{"compound": "triiron aluminide (Fe₃Al)", "space_group": "I4/mmm, tetragonal", "method": "r2SCAN", "formation energy [eV/atom]": -0.16, "measured": "Fe3Al (Fm-3m): formation enthalpy = -78 kJ/mol (assessed experimental data)"}
{"compound": "ZrAu₂Rb₂Te₄", "space_group": "C222, orthorhombic", "method": "r²SCAN+rVV10", "formation energy [eV/atom]": -0.86}
{"compound": "Ce2Ni5Zn2", "space_group": "R-3m", "method": "r2SCAN", "formation energy [eV/atom]": -0.32}
{"compound": "Zr₂MgN₃", "space_group": "Pnma, orthorhombic", "method": "r2SCAN", "formation energy [eV/atom]": -1.74}
{"compound": "C16H13Cl3N2O3S", "space_group": "P-1", "method": "r²SCAN+rVV10", "formation energy [eV/atom]": -0.21}
{"compound": "RhHf₆As₂", "space_group": "P6̄2m, hexagonal", "method": "r2SCAN", "formation energy [eV/atom]": -0.80}
{"compound": "CsMgN₂H₃", "space_group": "Pnma, orthorhombic", "method": "r2SCAN", "formation energy [eV/atom]": -0.57}
{"compound": "Al₃FeSc₂", "space_group": "R3̄m, rhombohedral", "method": "r2SCAN", "formation energy [eV/atom]": -0.46}
{"compound": "CsLiPbSe2", "space_group": "C2/m", "method": "r²SCAN+rVV10", "formation energy [eV/atom]": -1.09}
{"compound": "EuNaB₁₂", "space_group": "Fm3̄m, cubic", "method": "r2SCAN", "formation energy [eV/atom]": -0.34}
{"compound": "ZnHfSi", "space_group": "Pnma, orthorhombic", "method": "r2SCAN", "formation energy [eV/atom]": -0.51}
{"compound": "Ac₄O₈PCl", "space_group": "Pmn2₁, orthorhombic", "method": "r2SCAN", "formation energy [eV/atom]": -3.47}